Simulation summary

optB86b-vdW run on Ga1 Rh6 Sn4 Zn1 (P6/mmm) (remark: doubtful: it includes the strain energy of another functional's geometry) finished: formation energy from the elements = -0.3 eV per atom
DFT (r2SCAN) run on NiCuSn4 (P4/mmm), +3.6% shear strain between [110] and [001] (remark: without LO-TO splitting) finished: highest phonon wavenumber at q = 0 (without LO–TO splitting) = 173 cm⁻¹
DFT (LDA) run on caesium auride oxide (Pm-3m) finished: formation energy from the elements = -0.7 eV per atom
PET-OMat-S (machine-learned potential) run on Cu6 In1 Rh3 Sn2 (C2/m), +4.5% shear strain between [010] and [100] finished: lowest optical-branch frequency at the BZ center (negative for an imaginary mode) = 61.99 cm⁻¹
r2SCAN+rVV10 run on MoNi3 (Pm-3n) finished: calculated Eg = 0.0 eV
hybrid DFT (HSE06) run on Bi1 Li1 Sr1 (P-6m2) finished: calculated Eg = 0.6 eV
AM05 run on Cd1 Ga6 W3 Zn2 (Fmmm) finished: average DOS within approximately ±0.4 eV of the Fermi level = 0.190 states/eV per atom
hybrid DFT (HSE06) run on Ca1 Ce1 La1 Zn1 (I4/mmm) (remark: doubtful: it relaxed to a cell whose proportions differ from the given one's by over 8%) finished: formation energy from the elements = -0.3 eV per atom
SevenNet-l3i5 (machine-learned potential) run on orthorhombic perovskite bismuth indate (Pna21), -1.2% biaxial strain in the (001) plane finished: total energy per atom referenced to zero strain = 2.221 meV per atom, average in-plane stress (tensile positive) = -2.000 GPa
DFT (r2SCAN) run on tialite (dialuminium titanium pentaoxide), +0.75% biaxial strain in the (100) plane finished: cell volume per atom = 10 Å^3/atom
DFT (r2SCAN) run on Hf3VN4 (Pmmm), on the lattice of Hf3TiN4 finished: calculated Eg = 0.0 eV
DFT (r2SCAN) run on Al4 As1 N1 Sb2 (R3m) finished: cell volume per atom = 23 Å^3/atom
DFT (LDA) run on Hf2 S3 Se3 Sn1 (P3m1) finished: cell volume per atom = 22 Å^3/atom
PBEsol+SOC run on Co1 Ge1 Mn2 (F-43m), -3% biaxial strain in the (001) plane (remark: doubtful) finished: calculated Eg = 0.0 eV
DFT-PBEsol run on Al1 I1 O6 Ra1 (P312) finished: hole effective mass (harmonic mean over directions) = 2.235 m_0, G_VRH = 45.88 GPa, Young's modulus (Voigt–Reuss–Hill average) = 118.9 GPa, elastic stiffness coefficient c11 = 199.1 GPa, elastic stiffness coefficient c12 = 80.83 GPa
AM05 run on Mg1 Pb2 S2 Se1 (Immm) finished: cell volume per atom = 24 Å^3/atom
WC run on Ag2 La1 Y1 (Amm2) (remark: doubtful: it includes the strain energy of another functional's geometry) finished: formation energy from the elements = -0.3 eV per atom
PBEsol+DMFT run on Ag1 Co1 Sn4 (P4/mmm) finished: largest long-lived d-shell local moment in the paramagnetic state = 0.185 μ_B, largest instantaneous d-shell magnetic moment = 1.375 μ_B, quasiparticle mass enhancement = 1.204
DFT (LDA) run on hexagonal boron nitride, started as P63/mmc finished: formation energy from the elements = -1.5 eV per atom [measured: formation enthalpy -254.4 kJ/mol, or -1.318 eV/atom (hexagonal, 298 K)]
AM05 run on Al1 N2 Sc1 (Pmmn), +1.5% uniaxial strain along [100] finished: cell volume per atom = 10 Å^3/atom
PET-OMAD-S+D3(BJ) (machine-learned potential) run on γ-indium(II) selenide, +1.5% shear strain between [1-100] and [0001] finished: lowest optical-branch frequency at the BZ center (negative for an imaginary mode) = 41.00 cm⁻¹
HISS run on Ca2 La1 Sc1 (P4mm) finished: cell volume per atom = 38 Å^3/atom
DFT (LDA) run on Co1 Pt8 (I4/mmm) finished: magnetic moment per atom = 0.4 μ_B/atom
hybrid DFT (HSE06) run on K1 Li1 Mg1 Se2 (I-4m2) finished: D_calc = 3.003 g/cc, mean distance to the closest neighbouring atom = 2.786 Å, length of lattice vector a = 4.249 Å, c = 13.98 Å, mean bond length between the K site and its 20 nearest neighbours = 3.939 Å
DFT-PBEsol run on MgPb2SSe2 (P-3m1) finished: lowest optical-branch frequency at the BZ center (negative for an imaginary mode) = 49.16 cm⁻¹, average κL at 300 K = 1.443 W/m·K, κph(300 K) perpendicular to the c axis = 1.364 W/m·K, lattice thermal conductivity parallel to c (300 K) = 1.601 W/m·K, direction-averaged lattice contribution to the thermal conductivity at 300 K with every element isotopically pure = 1.448 W/m·K
hybrid DFT (HSE06) run on Ag1 Al2 Li1 S4 (I-4) finished: calculated Eg = 3.9 eV
DFT-PBEsol run on H6 K1 Mg1 Rh1 (F-43m) finished: lowest optical-branch frequency at the BZ center (negative for an imaginary mode) = 56.92 cm⁻¹, relative permittivity εr (electronic contribution, averaged over directions) = 4.523, polarization-averaged long-wavelength refractive index = 2.127, ne − no = 0.000
DFT (r2SCAN) run on Al4 Ca3 Cd2 (P-62m) finished: formation energy from the elements = -0.3 eV per atom
DFT (r2SCAN) run on tungsten digermanide (I4/mmm), +0.5% uniaxial strain along [110] (remark: without LO-TO splitting) finished: highest phonon wavenumber at q = 0 (without LO–TO splitting) = 272 cm⁻¹
hybrid DFT (HSE06) run on Hf2 O1 Si1 (P63/mmc) (remark: without LO-TO splitting) finished: highest phonon wavenumber at q = 0 (without LO–TO splitting) = 464 cm⁻¹
hybrid DFT (HSE06) run on Hg2 Mg1 S4 Se2 Zn3 (Pm) finished: calculated Eg = 1.1 eV
DFT (r2SCAN) run on B1 Cl2 K1 O3 Zn2 (R32) finished: length of lattice vector a = 4.948 Å, c = 26.38 Å, D_calc = 2.667 g/cc, mean distance to the closest neighbouring atom = 1.897 Å [measured: a = 4.962, c = 26.386 Å (293 K, X-ray diffraction)]